Ga$_4$NP$_3$ (space group P-4m2), applied [100]–[001] shear of +6.75% by DFT (PBE) (remark: without LO-TO splitting) -> highest Γ-point phonon frequency 460 cm⁻¹
FeAg (space group R-3m), (10-10) in-plane biaxial strain of -0.8% by DFT (PBE) -> average DOS within approximately ±0.2 eV of the Fermi level 0.909 states/eV per atom, ⟨v$_F$⟩ 3.802 10⁵ m/s, spin polarization ratio near the Fermi energy -67.99 %, maximum site-projected spin moment 2.822 μ_B, strain energy 1.221 meV per atom, half-trace of the in-plane stress tensor (compression negative) -1.565 GPa
BaY$_2$Zr (space group P-6m2), +0.5% uniaxial strain parallel to [1-100] by DFT (PBEsol) -> average strain perpendicular to the loading direction -0.143 %
GeSi$_3$O$_8$ (space group P321), P321 chemical order, 12% hetero-pairs by MACE-MPA-0+D3(BJ) (machine-learned potential) -> formation enthalpy -2.7 eV/atom
Sc$_2$MnS$_4$Cl$_2$ (space group I4/mmm), applied [110]–[001] shear of +1.5% by DFT-LDA (remark: doubtful: the average over energy may be far from the value at the Fermi level itself, and can even change the other way) -> spin polarization ratio near the Fermi energy 86.05 %
mercurous iodide (HgI) (space group P6$_3$mc) by rev-vdW-DF2 (remark: doubtful) -> average DOS within approximately ±0.2 eV of the Fermi level 0.451 states/eV per atom, ⟨v$_F$⟩ 3.277 10⁵ m/s
silica (SiO$_2$) (space group P6$_2$22), (0001) in-plane biaxial strain of +2% by HSE06@PBE -> calculated E$_{gap}$ 7.3 eV; vs measured: unstrained SiO2 (amorphous, fused silica): band gap = 8.9 eV
SiGe (space group R3m), +0.5% biaxial strain in the (0001) plane by DFT (PBEsol) (remark: without LO-TO splitting) -> highest Γ-point phonon frequency 456 cm⁻¹; vs measured: Si0.5Ge0.5 (diamond-type random alloy, Fd-3m): highest zone-centre phonon = 490 cm⁻¹ (film, 300 K, Raman scattering)